We ran DFT-LDA on an In_Ga center (site 4 of 4) in Ga₄SeS₃ [C2/m] (1 of 24 replaced) and found that its calculated widest gap near the Fermi level is 1.149 eV and its calculated gap between filled and empty levels is 1.149 eV.
When a Seᵢ⁰ center in VAg₃Se₄ [P4̄3m] (32-atom supercell) is calculated with DD-PBE0, the calculated widest gap near the Fermi level is 1.239 eV and the calculated gap between filled and empty levels is 1.239 eV.
We ran r2SCANh on PbIn₂CaBr₆ [R3] and found that its calculated widest gap near the Fermi level is 3.897 eV and its calculated gap between filled and empty levels is 3.897 eV.
We ran HSE on Cu₂GeS₃ [Fdd2] and found that its calculated widest gap near the Fermi level is 1.121 eV and its calculated gap between filled and empty levels is 1.121 eV. In the lab, Cu2GeS3 (Cc) shows a band gap of 1.59 eV (exciton photoluminescence).
We ran HSEsol on a v_O⁰ center (3-fold site) in FeLiPO₄ [Cmcm] (28-atom supercell) and found that its calculated widest gap near the Fermi level is 3.024 eV, its calculated gap between filled and empty levels is 3.024 eV, its net spin moment of the cell is 16 μB and its largest spin moment on one atom is 3.620 μB.
When AlInPAs [P4̄m2] is calculated with GGA-PBEsol, the calculated widest gap near the Fermi level is 1.109 eV and the calculated gap between filled and empty levels is 1.109 eV.
We ran HSE on an Ag_Cu center in 2H-CuYO₂ (1 of 8 replaced) and found that its calculated widest gap near the Fermi level is 3.883 eV and its calculated gap between filled and empty levels is 3.883 eV. In the lab, undoped CuYO2 (phase not stated) shows an optical gap of 3.5 eV.
We ran DD-PBE0 on a Hᵢ⁰ center in InBaLiCl₆ [P312] (27-atom supercell) and found that its calculated widest gap near the Fermi level is 3.304 eV, its calculated gap between filled and empty levels is 2.623 eV, its net spin moment of the cell is 1 μB and its largest spin moment on one atom is 0.372 μB.
When GaCdNO [Pca2₁] is calculated with MN12-SX, the calculated widest gap near the Fermi level is 1.603 eV and the calculated gap between filled and empty levels is 1.603 eV.
We ran r²SCAN on SnZnSi₂O₇ [C2/c] and found that its calculated widest gap near the Fermi level is 3.623 eV and its calculated gap between filled and empty levels is 3.623 eV.
We ran HSE on an In_Ge center in post-perovskite MgGeO₃ [Cmcm] (8.33% In-doped) and found that its calculated widest gap near the Fermi level is 4.017 eV, its calculated gap between filled and empty levels is 0.170 eV, its net spin moment of the cell is 1 μB and its largest spin moment on one atom is 0.163 μB. When undoped MgGeO3 (Pbca) is measured, the optical gap is 5.68 eV (polycrystal, 295 K, diffuse reflectance).
When Al substituting for In in chalcopyrite AgInS2 [I-42d] (1 in 8) is calculated with r²SCAN, the calculated widest gap near the Fermi level is 1.003 eV and the calculated gap between filled and empty levels is 1.003 eV. In the lab, undoped AgInS2 (chalcopyrite, I-42d) shows a band gap of 1.88 eV (300 K, direct).
We ran r²SCAN on a neutral Li vacancy in LiLuNiGe [F-43m] (32-atom cell) and found that its calculated widest gap near the Fermi level is 0.491 eV and its calculated gap between filled and empty levels is 0.000 eV.
We ran HSE on a Bi_Sn center in orthorhombic SnSrO₃ [Pnma] (1 of 8 replaced) and found that its calculated widest gap near the Fermi level is 1.645 eV, its calculated gap between filled and empty levels is 0.506 eV, its net spin moment of the cell is 1 μB and its largest spin moment on one atom is 0.171 μB. Experimentally, undoped SnSrO3 (perovskite, Pnma) has an optical gap of 4.06 eV.
When InCuSrS₃ [Cmcm] is calculated with HSE, the calculated widest gap near the Fermi level is 1.706 eV and the calculated gap between filled and empty levels is 1.706 eV.
We ran HSE on Sc substituting for Ta in β-TaNO [P21/c] (1 in 8) and found that its calculated widest gap near the Fermi level is 2.552 eV and its calculated gap between filled and empty levels is 0.000 eV. Measurements on undoped TaNO (P21/c) find a band gap of 2.4 eV.